Calculations on lutetium niobate (P-4m2) with MACE-MPA-0+D3(BJ) (machine-learned potential) yield an atomic volume of 11 A^3/atom.
In experiments on unstrained AuBr (P42/ncm), the volume is 28.02 Å³/atom (diffraction). Calculations on AuBr (P42/ncm) (+1.2% biaxial strain in the (001) plane) with r2SCAN+D3(BJ) yield an atomic volume of 28 A^3/atom.
In the lab, Mo3Pt (Pm-3n) shows a volume of 15.50 Å³/atom (diffraction). Calculations on A15 Mo3Pt (Pm-3n) with PBE yield an atomic volume of 16 A^3/atom.
Calculations on LiPSe2 (Cc) with PBE yield an atomic volume of 22 A^3/atom.
When SnSe2 (P-3m1) is measured, the volume is 25.64 Å³/atom (diffraction). Calculations on 1T-SnSe2 (P-3m1) with r2SCAN+D3(BJ) yield an atomic volume of 26 A^3/atom.
With SevenNet-0 (machine-learned potential), we obtain for the lead hafnium titanium oxide Pb2HfTiO6 (Amm2) an atomic volume of 14 A^3/atom.
Calculations on the titanium indium aluminum nitride Ti4InAlN2 (P-6m2) (-2.4% (11-20) biaxial strain) with PET-OMAD-S (machine-learned potential) yield an atomic volume of 13 A^3/atom.
With rev-vdW-DF2, we obtain for the titanium rhenium telluride TiReTe4 (P-6m2) an atomic volume of 26 A^3/atom.
With r2SCAN+D4, we obtain for Al2PAs (R3m) (uniaxial strain ε = -1.5% along [0001]) an atomic volume of 21 A^3/atom.
Calculations on the tungsten molybdenum nitride W3Mo5N8 (Cm) (uniaxial strain ε = +1.5% along [001]) with r2SCAN+rVV10 yield an atomic volume of 10 A^3/atom.
Calculations on the Li-Zr-Nb-Ag compound LiZrNbAg (Pmm2) (+2% (100) biaxial strain) with r²SCAN yield an atomic volume of 19 A^3/atom.
With SevenNet-l3i5 (machine-learned potential), we obtain for CuAu-ordered GaAlN2 an atomic volume of 11 A^3/atom.
Calculations on the Zr-Cu compound ZrCu (Pm-3m) (-0.75% (001) biaxial strain) with CHGNet 0.3.0 (machine-learned potential) yield an atomic volume of 18 A^3/atom.
With PBE+D3(BJ), we obtain for MoSTe (R3m) an atomic volume of 20 A^3/atom.
Measurements on unstrained LaTe (Fm-3m) find a volume of 33.22 Å³/atom (diffraction). With r²SCAN, we obtain for NaCl-type lanthanum monotelluride (+1.5% (110) biaxial strain) an atomic volume of 35 A^3/atom.
With PBEsol, we obtain for the platinum cobalt titanium silicide PtCo3Ti2Si2 (Pm) an atomic volume of 13 A^3/atom.